DFT results

- orthorhombic copper aluminum selenide (Pna2₁): HSE06 calculated direct band gap 2.40 eV [experimental value: CuAlSe2 (I-42d): band gap = 2.74 eV (single crystal, 77 K, photoreflectance A exciton)]
- rhombohedral InAl₄P₅ (R3m), gap: HSE06, wavelength: 589, thickness: 500: an independent-particle absorption spectrum (r2SCAN, shifted to HSE06's gap) calculated offset of the absorption edge above E_g 1.32 eV, variation of the optical absorption onset with polarisation 0.43 eV, absorption coefficient at 589 nm 0.00 per μm, theoretical maximum solar cell efficiency for a film 500 nm thick 2.0 %
- tetragonal magnesium chloride fluoride (P4/nmm): HSE06 calculated direct band gap 6.43 eV
- rhombohedral LiZr₅Ga₃ (R3̄c): r2SCAN formation enthalpy -0.45 eV/atom
- rhombohedral LiPdF₃ (R3̄): r2SCAN+rVV10 atomic volume 11.5 A^3/atom
- cubic NbV₆Os (Pm3̄): r2SCAN atomic volume 14.1 A^3/atom
- orthorhombic Cs₂Au₃In (Pmma): PBE net magnetic moment μ 0.00 μB per atom
- alpha-NaMnO2 (C2/m): HSE06 calculated direct band gap 3.86 eV, density 4.22 g/cm^3 [experimental value: NaMnO2 (β, Pmmn): density = 4.2 g/cm³]
- cubic dipotassium hexafluoronickelate (Fm3̄m): GW (G₀W₀@r2SCAN) calculated energy gap 5.76 eV
- Y4Rh7Ge6 (Im-3m): r2SCAN density 8.60 g/cm^3, atomisation energy per atom 5.58 eV/atom, density of states at the Fermi level 0.514 per eV per atom
- cubic manganous fluoride (Fd3̄m): r2SCAN atomic volume 16.3 A^3/atom [experimental value: MnF2 (P42/mnm): volume = 13.10 Å³/atom (diffraction)]
- WOsGe (F-43m): r2SCAN shear modulus G 85 GPa, E 228 GPa
- Rb2Pb2O3 (R-3m): r2SCAN+rVV10 formation enthalpy -1.40 eV/atom
- hexagonal Zr₅GeSb₃ (P6₃/mcm): r2SCAN energy liberated on incorporation of F₂ 9.43 eV per molecule, relative mass taken up as F₂ in the first step 19.8 %
- Ni3Cu (R-3m): r2SCAN formation enthalpy 0.01 eV/atom
- NaAlF4 (Cmcm): r2SCAN r2SCAN electronic dielectric constant 1.82
- triclinic Ni₅V₂O₈F₄ (P1̄): r2SCAN+rVV10 calculated energy gap 2.28 eV
- orthorhombic dicalcium silicide (Pnma): r2SCAN density 2.17 g/cm^3, atomisation energy per atom 3.49 eV/atom [experimental value: density = 2.12 g/cm³ (X-ray density)]
- hexagonal Zr₃Be₅Zn (P6̄2m): PBEsol net magnetic moment μ 0.00 μB per atom
- tetragonal Al₃B₂P₄O₁₆(PO₄) (I4̄): r2SCAN net magnetic moment μ 0.00 μB per atom
- tetragonal ZrFe₄Al₈ (I4/mmm): r2SCAN calculated energy gap 0.00 eV
- monoclinic K₃Cu₄Fe₂S₆ (C2/m): r2SCAN density 3.84 g/cm^3, formation energy with respect to competing phases -4 meV/atom, atomisation energy per atom 3.84 eV/atom
- triclinic Ba₂Hg₂O₃I₂ (P1̄): LDA atomic volume 25.3 A^3/atom
- monoclinic Tl₂Ra₂O₅ (Cc): r2SCAN atomic volume 19.2 A^3/atom